Computed values

* Zr2N2S (space group P6_3/mmc): DFT-LDA lowest zone-center optical phonon frequency (negative if imaginary) 76.76 cm^-1, mean high-frequency relative permittivity 9.815, static refractive index n(0) averaged over directions 3.133
* tantalum digermanide (TaGe2) (space group I4/mmm): PET-OMAD-S (machine-learned potential) average volume per atom 16 Å³ per atom [expt.: TaGe2 (P6222): volume = 15.79 Å³/atom (diffraction)]
* ordered Zr0.5Ti0.5S2 (space group P4/nbm), Pban symmetry before relaxation: r²SCAN+rVV10 average volume per atom 20 Å³ per atom
* Si3Ge2Sn (space group P3m1), -2% [1-100] uniaxial strain: DFT (PBE) cell parameter a 4.005 Å, length of lattice vector c 10.04 Å, mass density 4.092 g/cm³, average nearest-neighbor distance ⟨d_NN⟩ 2.442 Å, d_min(Ge–first shell) 2.401 Å, largest Ge–ligand distance in the first coordination shell 2.570 Å